At the PBE level, LaPdGa6 [P4/mmm] (-2.4% biaxial strain in the (110) plane) shows an electronic DOS in a window of about ±0.2 eV centered on the Fermi energy of 0.297 states/eV per atom, an energy difference ΔE with respect to the unstrained lattice of 7.615 meV per atom and a mean biaxial stress (tension positive) of -2.430 GPa.

According to PBE, Pt3TeSe5 [P3m1, no. 156] (remark: doubtful: it includes the strain energy of another functional's geometry) has a formation enthalpy of -0.32 eV/atom.

At the PBEsol level, AlZr [P4/mmm, no. 123] (+1.6% uniaxial strain along [001]) shows an atomic volume of 18.8 Å3/atom.

At the PBEsol level, 18R-zinc sulphide [R3m, no. 160] shows an atomic volume of 19.2 Å3/atom. As measured, ZnS (P63mc) has a volume of 19.81 Å³/atom (diffraction).